| Compound | Space group | Theory | Remark | Static εr | observed |
|---|---|---|---|---|---|
| Al2SbAs | P-4m2 | r²SCAN and r²SCAN+rVV10 | - | 11.1 | - |
| monazite-type O4SiTh | - | r²SCAN | - | 17.5 | - |
| BaCaSn2O6 | Pmn21 | r²SCAN | - | 16.6 | - |
| BaH2 | Pnma | r²SCAN | - | 10.5 | - |
| MoO6TeZn | P2_12_12 | r²SCAN and r²SCAN+rVV10 | - | 15.8 | - |
| Mg2SnO4 | P4122 | r²SCAN | - | 8.0 | Mg2SnO4 (alloy, Fd-3m): static permittivity = 7.6 (microwave cavity) |
| brookite (O2Ti) | - | r²SCAN | - | 61.8 | static permittivity = 78 (brookite) |
| Gd2GeO5 | Pnma | r²SCAN and HSE06 | - | 14.3 | - |
| CsNaTe | P4/nmm | r²SCAN and r²SCAN+rVV10 | - | 7.5 | - |
| Br6Na3Sm | R-3 | r²SCAN and r²SCAN+rVV10 | - | 6.4 | - |
| Ag2C4N4S4Zn | C2/c | r²SCAN | - | 4.9 | - |
| Al5C3N | P6_3/mmc | r²SCAN | - | 17.4 | - |
| YBiO3 | Pnma | r²SCAN | - | 27.8 | - |
| Ba4C3Cs3F5O9 | P6_3mc | r²SCAN | has imaginary modes | 10.5 | - |
| Ba3N2O12Si6 | P-3 | r²SCAN | - | 9.8 | - |
| Cs3Zr2I9 | P63/mmc | r²SCAN and r²SCAN+rVV10 | - | 8.4 | - |
| Ga2PSb | P-4m2 | r²SCAN and r²SCAN+rVV10 | - | 14.2 | - |
| NiO2Zn | R-3m | r²SCAN+U and HSE06 | - | 16.8 | - |
| Br7P | Pnma | r²SCAN and r²SCAN+rVV10 | - | 9.8 | - |
| AuF12Ta2 | P-1 | r²SCAN+rVV10 and HSE06 | - | 5.6 | - |
| BaFe2OS2 | Pmmn | r²SCAN and HSE06 | - | 13.2 | - |
| Ba2N2O12Si6Sr | P-3 | r²SCAN | - | 9.8 | - |
| MoSe4W | P-6m2 | r²SCAN and r²SCAN+rVV10 | - | 12.5 | - |
| FePdSn2Ta2 | I-42d | r²SCAN | - | 32.7 | - |